DFT-PBEsol gives Cu2NiSnS4 in Fmm2 an atomic volume of 18.4 A^3/atom.

RPBE gives ScTiC2 in R-3m ([0001] axis strained uniaxially by +1%) a N(E) within ~0.2 eV of E_F of 0.431 states/eV per atom and an average electron speed at the Fermi level of 5.637 10⁵ m/s.

MACE-MPA-0 (machine-learned potential) gives Zn2SbTaAs4 in Pmm2 a ΔH_f of 0.00 eV/atom.

GW (G0W0@PBE) predicts that CsCl-type RbBr in Pm-3m (+2.25% axial strain along [110] at fixed cross-section) has a calculated direct band gap of 6.544 eV. In the lab, unstrained RbBr (Fm-3m) shows a band gap of 7.7 eV (single crystal).

DFT-PBEsol gives Zr3Si3N8 in R3 a calculated band gap E_g of 2.42 eV.

DFT-PBEsol predicts that In3PAs2 in I-4m2 has an atomic volume of 27.3 A^3/atom.

GW (G0W0@PBE) gives SrZrO3 in P4mm (pressure: 6 GPa) a calculated band gap E_g of 5.03 eV.

HSEsol gives ordered W0.75Mo0.25Se2 in P-6m2 a calculated band gap E_g of 1.36 eV.

DFT (r2SCAN) predicts that LaNbO4 in P-4m2 (constrained to the LuNbO4 lattice) has a frequency of the lowest Γ-point optical mode (negative values denote imaginary frequencies) of -218.8 1/cm.

GFN1-xTB (tight binding) gives In3GaN4 in P3m1 (-2% biaxial strain in the (0001) plane) a strain energy E_s of 6.144 meV atom⁻¹ and a direction-averaged in-plane stress σ_ip (positive for tension) of -3.017 GPa.

PET-OMat-S+D3(BJ) (machine-learned potential) gives MoSSe in P3m1 (-0.5% biaxial strain in the (0001) plane) an atomic volume of 18.4 A^3/atom.

DFT-PBEsol gives Pd2Ni2GeSi3 in Pm a N(E) within ~0.2 eV of E_F of 0.325 states/eV per atom.

B3LYP predicts that CdHgBr2I2 in P-4m2 has a calculated direct band gap of 2.455 eV.

HSE06@PBE predicts that BiSbSe2I2 in Pmn21 has a calculated direct band gap of 2.030 eV.

DFT (r2SCAN) gives PtSi in P6_3mc a calculated band gap E_g of 0.00 eV. Experiment gives PtSi (B31, Pnma) a band gap of 0 eV (a metal, no gap).

DFT-PBEsol predicts that half-Heusler TiPtSn ((001) plane strained biaxially by -3%) has an atomic volume of 18.9 A^3/atom. In experiments on unstrained TiPtSn (F-43m), the volume is 19.48 Å³/atom (diffraction).